crystal & symmetry & method & atomic volume [Å³/atom] & experiment \\
\hline
SrInON & Pca21 & HSE & 18.1 & - \\
chalcopyrite zinc silicon arsenide & - & r²SCAN & 21.4 & - \\
hexagonal LaNiSb & P6$_{3}$/mmc & r²SCAN & 23.8 & - \\
CdAs2O6 & P-31m & r²SCAN & 11.1 & volume = 10.91 Å³/atom (293 K, diffraction) \\